Calculated properties

formula  space group  method  average volume per atom [Å³/atom]  observed
CsGaO$_2$  Pbca  r2SCAN meta-GGA  17.8  -
TlTaBr$_5$Cl$_3$  P1  r2SCAN+rVV10  29.4  -
Th$_3$AlN  Cmcm  r2SCAN meta-GGA  24.3  -
calcium ferrite-type strontium indate  -  r2SCAN meta-GGA  13.3  volume 13.10 Å³/atom (diffraction)
lithium tungstate  P$\bar{1}$  DFT (PBEsol)  10.6  Li2WO4 (C2/c): volume 10.36 Å³/atom (diffraction)
lithium permanganate  Cmcm  r2SCAN meta-GGA  11.9  volume 12.27 Å³/atom (diffraction)
Au$_2$GaAl$_3$  R3m  r2SCAN meta-GGA  18.2  -
Bi$_2$ScGaO$_6$  R3  r2SCAN meta-GGA  12.9  -
ScMo$_3$C$_4$  P$\bar{3}$m1  DFT (PBE)  10.7  -
PdTa$_2$Se$_6$  C2/m  r2SCAN+rVV10  22.3  -
Na$_3$ScBr$_6$  P2$_1$/c  r2SCAN meta-GGA  28.0  Na3ScBr6 (P-31c): volume 29.78 Å³/atom (diffraction)
BiCuSe2  R-3m  HSE06 hybrid DFT  22.6  -